LaMnP2 (space group R-3m, rhombohedral), using the LaTiP2 cell parameters by r2SCAN meta-GGA -> electronic DOS in a window of about ±0.2 eV centered on the Fermi energy 0.626 states/eV per atom, average Fermi velocity 4.679 10⁵ m/s, spin polarisation in the vicinity of the Fermi level 63.60 %, largest local magnetic moment (spin contribution) 3.759 μ_B
FeCoPt2 (space group P4/mmm, tetragonal) by DFT (PBEsol) -> electronic DOS in a window of about ±0.2 eV centered on the Fermi energy 0.774 states/eV per atom, average Fermi velocity 3.846 10⁵ m/s, spin polarisation in the vicinity of the Fermi level -43.08 %, largest local magnetic moment (spin contribution) 2.974 μ_B, MAE per atom (> 0 for easy axis) 0.823 meV per atom, magnetocrystalline anisotropy energy per unit volume (positive values favor an easy axis) 10.02 MJ/m³
Pb2Sn2MgS5 (space group R3m, rhombohedral), 6 GPa by HSE06 hybrid DFT -> electronic DOS in a window of about ±0.2 eV centered on the Fermi energy 0.021 states/eV per atom
Pd4Ag5 (space group Immm, orthorhombic), using the Pd4Cu5 cell parameters by HLE17 -> electronic DOS in a window of about ±0.2 eV centered on the Fermi energy 0.209 states/eV per atom
CsCuTlBi (space group R3m) by DFT (PBEsol) -> electronic DOS in a window of about ±0.2 eV centered on the Fermi energy 0.250 states/eV per atom, average Fermi velocity 4.160 10⁵ m/s
Pd3Al (space group P63/mmc) by HISS -> electronic DOS in a window of about ±0.2 eV centered on the Fermi energy 0.239 states/eV per atom, elastic tensor component C11 222.9 GPa, elastic tensor component C12 149.2 GPa, elastic tensor component C13 137.9 GPa, elastic tensor component C33 277.1 GPa, elastic tensor component C44 -10.61 GPa
Mo5Al2C2N (space group R-3m, rhombohedral) by r2SCAN meta-GGA -> electronic DOS in a window of about ±0.2 eV centered on the Fermi energy 0.799 states/eV per atom
MoMnGe (space group P-62m, hexagonal) by r2SCAN meta-GGA -> electronic DOS in a window of about ±0.2 eV centered on the Fermi energy 0.921 states/eV per atom, spin polarisation in the vicinity of the Fermi level -7.17 %, largest local magnetic moment (spin contribution) 3.085 μ_B
ordered InAs0.5P0.5 (space group P4/mmm, tetragonal), [001], [110] shear strain component = +2.25% by PBEsol+SOC -> electronic DOS in a window of about ±0.2 eV centered on the Fermi energy 0.577 states/eV per atom, average Fermi velocity 6.609 10⁵ m/s
Ba3Ga2Ge2 (space group Immm), +1.2% biaxial strain in the (001) plane by r2SCAN meta-GGA -> electronic DOS in a window of about ±0.2 eV centered on the Fermi energy 0.316 states/eV per atom, E(ε) − E(0) 1.969 meV per atom, average in-plane stress (tensile positive) 0.926 GPa
UPdAs2 (space group P4/nmm, tetragonal) by DFT (PBEsol) -> electronic DOS in a window of about ±0.2 eV centered on the Fermi energy 1.454 states/eV per atom, spin polarisation in the vicinity of the Fermi level 77.02 %, largest local magnetic moment (spin contribution) 1.214 μ_B; vs measured: ordered moment 1.69 μB (for U, 8.7 K, neutron diffraction)
Hf5C4O (space group R-3m, rhombohedral), -1% uniaxial deformation along [11-20] by HSE12 -> electronic DOS in a window of about ±0.2 eV centered on the Fermi energy 0.223 states/eV per atom
Ta5Hf4Ni (space group P4/mmm, tetragonal) by HSE06 hybrid DFT -> electronic DOS in a window of about ±0.2 eV centered on the Fermi energy 0.942 states/eV per atom
Ta2MnRu (space group P4/mmm) by DFT (PBEsol) -> electronic DOS in a window of about ±0.2 eV centered on the Fermi energy 0.878 states/eV per atom, average Fermi velocity 2.992 10⁵ m/s, largest local magnetic moment (spin contribution) 0.127 μ_B
CaZn (space group Pnma, orthorhombic) by DFT-LDA -> electronic DOS in a window of about ±0.2 eV centered on the Fermi energy 0.779 states/eV per atom
Mo2RhNi (space group Pmmn, orthorhombic) by DFT (PBEsol) -> electronic DOS in a window of about ±0.2 eV centered on the Fermi energy 0.667 states/eV per atom, polycrystalline shear modulus in the Voigt-Reuss-Hill approximation 128.1 GPa, Hill-averaged Young's modulus 333.5 GPa, Poisson's ratio νH in the Hill approximation 0.302, longitudinal sound velocity vl (polycrystalline) 6.443 km/s, aggregate shear-wave velocity VS 3.434 km/s